formula; symmetry; case; method; result; experimental value
Li4CoO4; Cmcm; -; r2SCAN meta-GGA; magnetic moment 0.0 μB/atom; -
MnCrRh2O6; P1, no. 1; -; r2SCAN+U; formation energy -1.6 eV/atom; -
NaB3O5; P1, no. 1; -; r2SCAN meta-GGA; theoretical band gap 5.5 eV; -
Cd3P2; Pn-3m, no. 224; -; r2SCAN+rVV10; "shear modulus 26 GPa; Young's modulus 68 GPa"; Cd3P2 (P42/nmc): Young's modulus = 60.5 GPa (polycrystal, ultrasonic wave velocities)
MnMoTeO6; P21212, no. 18; -; r2SCAN+U+rVV10; magnetic moment 0.0 μB/atom; -
Ni2NbAl; Fm-3m; (111) surface, no spin; r2SCAN meta-GGA; work function 4.6 eV; -
Zr3V2GaAl3; P63/mcm, no. 193; -; r2SCAN meta-GGA; formation energy -0.4 eV/atom; -
ZrNi3B2; P-62m; -; DFT (PBE); formation energy -0.5 eV/atom; -
BaYbHf2O6; Pmc21; -; DFT (PBE); magnetic moment 0.0 μB/atom; -
spinel Y2MgS4; -; -; r2SCAN meta-GGA; formation energy -2.2 eV/atom; -
BaHg2F6; P-6, no. 174; -; HSE06 hybrid DFT; theoretical least direct gap 4.12 eV; -
Ta2GaC MAX phase; P63/mmc; -; DFT (PBE); "density 12.79 g/cm³; energy above competing phases -34 meV/atom; cohesive energy 7.21 eV/atom; states at Fermi level 0.41 per eV per atom"; density = 13.05 g/cm³ (theoretical density from lattice parameters)
K2Mn3Br2Cl6; R-3m, no. 166; -; r2SCAN+U+rVV10; formation energy -1.7 eV/atom; -
Cs2Mg3SiAs4; C222, no. 21; -; r2SCAN meta-GGA; formation energy -0.7 eV/atom; -
NaFeO2; I-4, no. 82; -; r2SCAN+U; "largest atomic moment 3.72 μB; magnetisation 0.12 T; lead of parallel spins over the best other order -246 meV per magnetic atom"; "NaFeO2 (R-3m): saturation moment per atom = 1.25 μB (in a saturating field, pulsed-field magnetization to 25 T); NaFeO2 (β, Pna21): ordered moment = 4.2 μB (for Fe, 290 K)"
Eu2GeO4; P21, no. 4; -; r2SCAN meta-GGA; magnetic moment 2.0 μB/atom; -